First-principles data

## tetragonal FeP₂RbZn [I-4m2, #119]
r2SCAN results
volume per atom: 21.9 A^3/atom

## tetragonal In₂SrTl₂ [I4/mmm, #139]
r2SCAN results
density ρ: 7.82 g/cm^3
cohesive energy (E_coh): 2.45 eV per atom
electronic density of states at the Fermi level N(EF): 0.24 per eV per atom

## tetragonal Cs₂F₆MnRb [P4/mnc, #128]
PBE results
density ρ: 4.17 g/cm^3
formation energy with respect to competing phases: 0 meV atom⁻¹
cohesive energy (E_coh): 4.00 eV per atom

## BAs [R3m]
r2SCAN results
volume per atom: 13.7 A^3/atom
measured: BAs (F-43m): volume = 13.63 Å³/atom (diffraction)

## monoclinic InKS₄Y₂ [C2/m, #12]
HSEsol results
net magnetic moment μ: 0.00 μB/atom

## cubic beryllium oxide (BeO) [Pm-3n, #223]
r2SCAN results
r2SCAN electronic dielectric constant: 2.61
measured: BeO (wurtzite, P63mc): electronic permittivity = 2.95

## tetragonal AlZr₂ [I4/mcm, #140]
r2SCAN results
density ρ: 5.51 g/cm^3
formation energy with respect to competing phases: 47 meV atom⁻¹
cohesive energy (E_coh): 5.35 eV per atom
electronic density of states at the Fermi level N(EF): 0.94 per eV per atom
measured: AlZr2 (phase not stated): density = 5.654 g/cm³ (X-ray density)

## cubic copper(I) bromide (CuBr) [Pm-3m, #221]
HSE06 results
computed VBM–CBM gap: 1.15 eV
measured: CuBr (F-43m): optical gap = 2.97 eV (the lowest exciton, extrapolated to 0 K)

## hexagonal B₄Ga₂Lu₃Ru₉ [P6/mmm, #191]
r2SCAN results
max. atomic moment: 0.39 μB
magnetization: 0.16 T
magnitude of the spin polarisation of the Fermi-level density of states: 23 %
magnetic energy difference ΔE = E_other − EFM (lowest-energy other order): 0.0 meV per magnetic atom

## rhombohedral silica (SiO₂) [R32, #155]
r²SCAN0 results
ΔHf: -3.06 eV per atom
measured: SiO2 (quartz, P3121): formation enthalpy = -209.9 kcal/mol, or -3.034 eV/atom (298 K)

## cubic potassium hexafluorosilicate
PBE results
density ρ: 2.57 g/cm^3
formation energy with respect to competing phases: -69 meV atom⁻¹
cohesive energy (E_coh): 4.62 eV per atom
measured: density = 2.66 g/cm³ (cubic)

## monoclinic KS₂Sb [C2/c, #15]
r2SCAN results
frequency of the most intense Raman mode above 50 cm⁻¹: 330 cm^-1
scattering efficiency S of the strongest band at Raman shifts above 50 cm⁻¹: 1491.0 10⁻⁹ per cm and steradian
total Raman dS/dΩ (non-LO modes with ω > 50 cm⁻¹): 3911.7 10⁻⁹ per cm and steradian
area fraction of the most intense Raman band among all bands above 50 cm⁻¹ (excluding longitudinal modes): 38 %
ω_max(Γ) without LO-TO splitting: 335 cm^-1

## Sr2SiS4 [P21/m]
HSE06 results
computed VBM–CBM gap: 3.96 eV
measured: optical gap = 4.35 eV (roughly, the onset of absorption, at an unstated temperature, by diffuse reflectance, on a powder)

## tetragonal Bi₂Br₃LiO₂ [I4/mmm, #139]
r²SCANh results
volume per atom: 21.6 A^3/atom

## Mg2SiO4 [P-3m1]
HSE06 results
computed VBM–CBM gap: 6.67 eV
measured: Mg2SiO4 (forsterite, Pnma): band gap = 8.4 eV (single crystal)

## tetragonal CsMn₂P₂ [I4/mmm, #139]
HSE06 results
computed VBM–CBM gap: 0.00 eV

## rhombohedral C₂K₂NiO₆ [R-3m, #166]
r2SCAN results
net magnetic moment μ: 0.00 μB/atom

## tetragonal AuCrPt [P4mm, #99]
PBE results
ΔHf: -0.16 eV per atom

## K3B6O10Cl [R3m]
PBE results
density ρ: 2.32 g/cm^3
cohesive energy (E_coh): 6.01 eV per atom
measured: density = 2.428 g/cm³ (calculated from X-ray cell, X-ray diffraction)

## trigonal ClOSc₂ [P-3m1, #164]
r²SCAN+rVV10 results
ΔHf: -2.43 eV per atom

## CaPd8Al4 [I4/mmm]
PBE results
ΔHf: -0.76 eV per atom

## Ir4TeS5 [P21212]
r²SCAN+D4 results
volume per atom: 16.8 A^3/atom

## orthorhombic AlFeO₆Sc₂ [Pmn2₁, #31]
r²SCAN+U results
density ρ: 4.15 g/cm^3
formation energy with respect to competing phases: 30 meV atom⁻¹

## tetragonal carbon nitride (C₃N₄) [I-42m, #121]
PBE results
net magnetic moment μ: 0.00 μB/atom

## rhombohedral MgN₂Ti [R-3m, #166]
r2SCAN results
ΔHf: -1.58 eV per atom

## monoclinic GeTe₃Tl₄ [Cc, #9]
r²SCAN+rVV10 results
volume per atom: 31.8 A^3/atom

## tetragonal bismuth titanate
r2SCAN results
net magnetic moment μ: 0.00 μB/atom

## rhombohedral BrO₃Tl [R3m, #160]
HSE06 results
computed VBM–CBM gap: 4.54 eV

## tetragonal HgK₂O₂ [I4/mmm, #139]
r²SCAN+rVV10 results
computed smallest valence-to-conduction band separation at the same k-point: 2.68 eV

## Ba2Pd3O4Cl2 [I4/mmm]
r2SCAN results
volume per atom: 20.8 A^3/atom

## hexagonal B₆NiTa₂ [P6mm, #183]
r2SCAN results
density ρ: 10.08 g/cm^3
cohesive energy (E_coh): 6.86 eV per atom
electronic density of states at the Fermi level N(EF): 0.33 per eV per atom

## trigonal EuHfO₆Sb [P312, #149]
r2SCAN results
remark: the magnetic order is undecided
max. atomic moment: 5.98 μB
magnetization: 0.57 T
magnetic energy difference ΔE = E_other − EFM (lowest-energy other order): 0.0 meV per magnetic atom